Computed values

| formula | space group | case | functional | result | measured |
|---|---|---|---|---|---|
| PbCuOSe | I4/mmm | - | r2SCAN, from the optical spectrum | free-carrier plasma frequency ωp 2.48 eV | - |
| tetragonal ZnGa2SnP4 | I-42m | - | hybrid DFT (HSE06) | minimum direct CB1–CB2 splitting near the CBM (HSE06, up to 5 eV) 0.03 eV | - |
| trigonal Li3Mn3Sn2 | P-3m1 | - | DFT (r2SCAN) | maximum local magnetic moment 4.07 Bohr magnetons; spontaneous magnetization 0.00 T; abs((N_↑ − N_↓)/(N_↑ + N_↓)) at EF 0.00 %; energy by which FM order is favored over the best competing order -76 meV per magnetic atom | - |
| tetragonal MgGeN2 | I-42d | temperature: 300 | hybrid DFT (HSE06) | maximum directional lattice thermal conductivity κ_lat at T = 300 K (BTE with HSE06 force constants) 72.49 W/m·K; average isotopically pure lattice thermal conductivity at 300 K (BTE, HSE06) 76.94 W/m·K; four-phonon scattering fraction for heat-carrying phonons at 300 K (BTE, HSE06) 1.8 %; phonon MFP at 50% of cumulative κL at 300 K from the HSE06 Boltzmann transport equation 198.3 nm; lattice thermal conductivity κa at 300 K (Boltzmann transport, HSE06 hybrid functional) 67.03 W/m·K; κL along b at 300 K (BTE, HSE06) 67.03 W/m·K | - |
| TmCuZnS3 | P-1 | - | Boltzmann equation in r2SCAN+rVV10 | fraction of the phonon thermal conductivity carried by interband tunneling at 300 K (r2SCAN BTE) 12.26 %; ratio of maximum to minimum directional lattice thermal conductivity at 300 K from the Boltzmann transport equation with the r2SCAN functional 1.24; r2SCAN BTE phonon thermal conductivity κph in the direction of poorest heat conduction at 300 K 1.33 W/m·K; mean phonon Γ/ω at 300 K (r2SCAN BTE) 4.71 %; average lattice thermal conductivity at 300 K (r2SCAN+rVV10) 1.5 W/m·K | - |
| triclinic Sn17Ge2 | P1 | non-spin-polarized | DFT (r2SCAN) | computed minimum vertical gap between the valence and conduction bands 0.55 eV | - |
| SiOS | I41/a | - | a learned potential, at 300 K with vibrations, on a structure that the potential relaxed and DFT didn't | volume at 300 K from a machine-learned potential including vibrational effects 17.98 Å^3/atom | - |
| rhombohedral Zn2GeO4 | - | - | DFT (r2SCAN) | volume 13.3 Å^3/atom | volume = 13.41 Å³/atom (diffraction) |
| orthorhombic TlCuHfS3 | Cmcm | temperature: 900, bands: hse06, carriers: holes, doping: 19 | strained cells' levels (r2SCAN, without spin-orbit coupling) | hole deformation potential Ξh 2.2 eV | - |
| zincblende InSb(110) surface | F-43m | - | r2SCAN+rVV10 | surface energy per unit area 0.55 J m⁻² | - |
| Rb2ZnSiTe4 | I-42m | - | hybrid DFT (HSE06) | computed VBM–CBM gap 1.95 eV | - |
| orthorhombic Li2CaH4 | Pnma | - | DD-RSH-CAM | computed smallest vertical gap relative to the band gap Eg, both from DD-RSH-CAM 0.00 eV | - |